Crystal & Space group & expt. & Functional & Remark & Result \\
\hline
Y4B3 & I4/mmm & - & r²SCAN & - & maximum atomic magnetic moment μ_max 0.09 μ_B; saturation magnetization 0.00 T; magnitude of the spin polarization at the Fermi level 0.00 %; energy of the lowest non-ferromagnetic order relative to the ferromagnetic state -31 meV per magnetic atom \\
FeCoSr4N4 & P21/m & - & r²SCAN & the magnetic order is undecided & maximum atomic magnetic moment μ_max 2.29 μ_B; saturation magnetization 0.00 T \\
Ni9N & P321 & - & r²SCAN & the magnetic order is undecided & maximum atomic magnetic moment μ_max 0.85 μ_B; saturation magnetization 0.49 T; magnitude of the spin polarization at the Fermi level 56 %; energy of the lowest non-ferromagnetic order relative to the ferromagnetic state 0.0 meV per magnetic atom \\
Ir2Ni3BaO12 & P-3 & - & r²SCAN & - & maximum atomic magnetic moment μ_max 1.28 μ_B; saturation magnetization 0.00 T; energy of the lowest non-ferromagnetic order relative to the ferromagnetic state -96 meV per magnetic atom \\
Co5SiB2 & I4/mcm & - & r²SCAN & the magnetic order is undecided & maximum atomic magnetic moment μ_max 1.25 μ_B; saturation magnetization 0.86 T; magnitude of the spin polarization at the Fermi level 3 %; energy of the lowest non-ferromagnetic order relative to the ferromagnetic state 2 meV per magnetic atom \\
RhCo3Si2 & P-3m1 & - & r²SCAN & - & maximum atomic magnetic moment μ_max 1.61 μ_B; saturation magnetization 0.71 T; magnitude of the spin polarization at the Fermi level 21 %; energy of the lowest non-ferromagnetic order relative to the ferromagnetic state 29 meV per magnetic atom \\
ZnFeYGe2 & P3m1 & - & r²SCAN & - & maximum atomic magnetic moment μ_max 3.09 μ_B; saturation magnetization 0.00 T; magnitude of the spin polarization at the Fermi level 0.00 %; energy of the lowest non-ferromagnetic order relative to the ferromagnetic state -166 meV per magnetic atom \\
CoBiSrSbO6 & P21 & - & r2SCAN+U & - & maximum atomic magnetic moment μ_max 2.61 μ_B; saturation magnetization 0.00 T; energy of the lowest non-ferromagnetic order relative to the ferromagnetic state -8 meV per magnetic atom \\
Ti9K9SbTe17 & P3m1 & - & r²SCAN & the magnetic order is undecided & maximum atomic magnetic moment μ_max 0.93 μ_B; saturation magnetization 0.08 T; magnitude of the spin polarization at the Fermi level 100 %; energy of the lowest non-ferromagnetic order relative to the ferromagnetic state 0.0 meV per magnetic atom \\
VCrSbTe3 & Pmn21 & - & r2SCAN+rVV10 & the magnetic order is undecided & maximum atomic magnetic moment μ_max 3.20 μ_B; saturation magnetization 0.45 T; magnitude of the spin polarization at the Fermi level 23 %; energy of the lowest non-ferromagnetic order relative to the ferromagnetic state 2 meV per magnetic atom \\
SnIrO4 & P2/c & - & r2SCAN+rVV10 & - & maximum atomic magnetic moment μ_max 0.40 μ_B; saturation magnetization 0.00 T; energy of the lowest non-ferromagnetic order relative to the ferromagnetic state -20 meV per magnetic atom \\
Nb2Mn & Cmmm & - & r²SCAN & the magnetic order is undecided & maximum atomic magnetic moment μ_max 3.40 μ_B; saturation magnetization 0.09 T; magnitude of the spin polarization at the Fermi level 7 %; energy of the lowest non-ferromagnetic order relative to the ferromagnetic state -28 meV per magnetic atom \\
CoTa2B2 & Immm & - & r²SCAN & - & maximum atomic magnetic moment μ_max 0.66 μ_B; saturation magnetization 0.00 T; magnitude of the spin polarization at the Fermi level 0.00 %; energy of the lowest non-ferromagnetic order relative to the ferromagnetic state -12 meV per magnetic atom \\
Ga3Mn3Mg4 & Im-3 & - & r²SCAN & - & maximum atomic magnetic moment μ_max 3.72 μ_B; saturation magnetization 0.00 T; magnitude of the spin polarization at the Fermi level 0.00 %; energy of the lowest non-ferromagnetic order relative to the ferromagnetic state -181 meV per magnetic atom \\
Mn3Ni2Be20Al5 & R3m & - & r²SCAN & - & maximum atomic magnetic moment μ_max 2.83 μ_B; saturation magnetization 0.00 T; magnitude of the spin polarization at the Fermi level 0.00 %; energy of the lowest non-ferromagnetic order relative to the ferromagnetic state -83 meV per magnetic atom \\
Ga2MnSi3 & Pmm2 & - & r²SCAN & - & maximum atomic magnetic moment μ_max 3.62 μ_B; saturation magnetization 0.03 T; magnitude of the spin polarization at the Fermi level 3 %; energy of the lowest non-ferromagnetic order relative to the ferromagnetic state -17 meV per magnetic atom \\
Cr2Ba3S7 & P21/m & - & r²SCAN & the magnetic order is undecided & maximum atomic magnetic moment μ_max 1.82 μ_B; saturation magnetization 0.14 T; energy of the lowest non-ferromagnetic order relative to the ferromagnetic state -2 meV per magnetic atom \\
RhFe2Ta & P4/mmm & - & r²SCAN & the magnetic order is undecided & maximum atomic magnetic moment μ_max 2.98 μ_B; saturation magnetization 1.08 T; magnitude of the spin polarization at the Fermi level 22 %; energy of the lowest non-ferromagnetic order relative to the ferromagnetic state 0.0 meV per magnetic atom \\
MnCo3Se4 & P-3m1 & - & r2SCAN+rVV10 & - & maximum atomic magnetic moment μ_max 4.18 μ_B; saturation magnetization 0.78 T; magnitude of the spin polarization at the Fermi level 41 %; energy of the lowest non-ferromagnetic order relative to the ferromagnetic state 7 meV per magnetic atom \\
Ni6Y3N & Cm & - & r²SCAN & the magnetic order is undecided & maximum atomic magnetic moment μ_max 0.51 μ_B; saturation magnetization 0.15 T; magnitude of the spin polarization at the Fermi level 36 %; energy of the lowest non-ferromagnetic order relative to the ferromagnetic state 0.0 meV per magnetic atom \\
TcTe2O6 & Pmmn & - & r²SCAN & - & maximum atomic magnetic moment μ_max 1.32 μ_B; saturation magnetization 0.00 T; energy of the lowest non-ferromagnetic order relative to the ferromagnetic state -347 meV per magnetic atom \\
Fe3MoSc2 & P63/mmc & - & r²SCAN & - & maximum atomic magnetic moment μ_max 2.37 μ_B; saturation magnetization 0.00 T; magnitude of the spin polarization at the Fermi level 0.00 %; energy of the lowest non-ferromagnetic order relative to the ferromagnetic state -59 meV per magnetic atom \\
FeBr3 & R-3c & FeBr3 (R-3): ordered moment = 4.9 μB (single crystal, for Fe, 4.8 K, single-crystal neutron diffraction) & r2SCAN+U+rVV10 & - & maximum atomic magnetic moment μ_max 3.94 μ_B; saturation magnetization 0.00 T; energy of the lowest non-ferromagnetic order relative to the ferromagnetic state -128 meV per magnetic atom \\
GaFe & Pnma & - & r²SCAN & the magnetic order is undecided & maximum atomic magnetic moment μ_max 2.64 μ_B; saturation magnetization 1.10 T; magnitude of the spin polarization at the Fermi level 47 %; energy of the lowest non-ferromagnetic order relative to the ferromagnetic state 1 meV per magnetic atom \\
PbCu2O4 & I41/a & - & r2SCAN+U & - & maximum atomic magnetic moment μ_max 0.63 μ_B; saturation magnetization 0.00 T; energy of the lowest non-ferromagnetic order relative to the ferromagnetic state -5.1 meV per magnetic atom \\
TiCaSe2 & R-3m & - & r²SCAN & the magnetic order is undecided & maximum atomic magnetic moment μ_max 1.35 μ_B; saturation magnetization 0.00 T; magnitude of the spin polarization at the Fermi level 0.00 % \\
VTiNd2O6 & P4/mnc & - & r²SCAN & 4f moments left out & maximum atomic magnetic moment μ_max 1.77 μ_B; saturation magnetization 0.00 T; magnitude of the spin polarization at the Fermi level 0.00 %; energy of the lowest non-ferromagnetic order relative to the ferromagnetic state -119.3 meV per magnetic atom \\
IrRuO5 & Pmn21 & - & r2SCAN+rVV10 & - & maximum atomic magnetic moment μ_max 0.57 μ_B; saturation magnetization 0.00 T; magnitude of the spin polarization at the Fermi level 0.00 %; energy of the lowest non-ferromagnetic order relative to the ferromagnetic state -25.7 meV per magnetic atom \\
Al2AgFe & P4/nmm & - & r²SCAN & - & maximum atomic magnetic moment μ_max 1.08 μ_B; saturation magnetization 0.00 T; magnitude of the spin polarization at the Fermi level 0.00 %; energy of the lowest non-ferromagnetic order relative to the ferromagnetic state -34 meV per magnetic atom \\
Nb2TaMnS6 & P6322 & - & r2SCAN+rVV10 & - & maximum atomic magnetic moment μ_max 4.09 μ_B; saturation magnetization 0.28 T; magnitude of the spin polarization at the Fermi level 54 %; energy of the lowest non-ferromagnetic order relative to the ferromagnetic state 17 meV per magnetic atom \\
Ti2FeCsO6 & Immm & - & r2SCAN+U+rVV10 & - & maximum atomic magnetic moment μ_max 3.89 μ_B; saturation magnetization 0.00 T; energy of the lowest non-ferromagnetic order relative to the ferromagnetic state -75 meV per magnetic atom \\
AuFeSr2S4 & Pmc21 & - & r²SCAN & - & maximum atomic magnetic moment μ_max 3.50 μ_B; saturation magnetization 0.00 T; energy of the lowest non-ferromagnetic order relative to the ferromagnetic state -266 meV per magnetic atom \\